Calculated properties

## MnSb (manganese antimonide) (space group P6_3/mmc), starting from the wurtzite structure
DFT-PBEsol results
magnetization M: 1.9 Bohr magnetons per atom
experimental value: saturation moment per atom = 1.75 μB (NiAs type, extrapolated to 0 K)

## CaRu2HfO6 (space group R32)
DFT-PBEsol results
magnetization M: 0.1 Bohr magnetons per atom

## SrCaCo2O5 (space group Pmmm)
DFT-PBEsol results
magnetization M: 0.6 Bohr magnetons per atom

## Mn3SnN (space group R-3m), at a pressure of 12 GPa
DFT-PBE results
magnetization M: 0.0 Bohr magnetons per atom
experimental value: Mn3SnN (perovskite, Pm-3m) at ambient pressure: saturation moment per atom = 0.396 μB (ferromagnetic, per Mn atom)

## CoAuCu (space group P3m1)
DFT-PBE results
magnetization M: 0.0 Bohr magnetons per atom

## Fe3Co3Si2 (space group R3m), (0001) plane strained biaxially by +1%
WC results
magnetization M: 1.3 Bohr magnetons per atom
experimental value: unstrained Fe1.5Co1.5Si (alloy, Fm-3m): saturation moment per atom = 1.405 μB (1.8 K, SQUID magnetometry)

## Fe13Sn3 (space group Pm-3m)
DFT-PBE results
magnetization M: 1.8 Bohr magnetons per atom

## TiNbCo4Al2 (space group P4/mmm)
DFT-PBEsol results
magnetization M: 0.4 Bohr magnetons per atom

## TiMoRuCo (space group Pmmm), on the lattice of WMoRuCo
DFT-PBEsol results
magnetization M: 0.0 Bohr magnetons per atom

## Fe5Pd2PtNi2 (space group P4mm), on the lattice of Fe5Co2PtNi2
DFT-r2SCAN results
magnetization M: 1.8 Bohr magnetons per atom

## GdRu2Si2 (space group I4/mmm)
PBEsol+U results
magnetization M: 1.4 Bohr magnetons per atom
experimental value: saturation moment per atom = 1.4 μB (ThCr2Si2-type tetragonal, forced ferromagnetic, single crystal, 5 K, magnetization)

## Mn3CoNi2P3 (space group Amm2)
DFT-PBE results
magnetization M: 0.9 Bohr magnetons per atom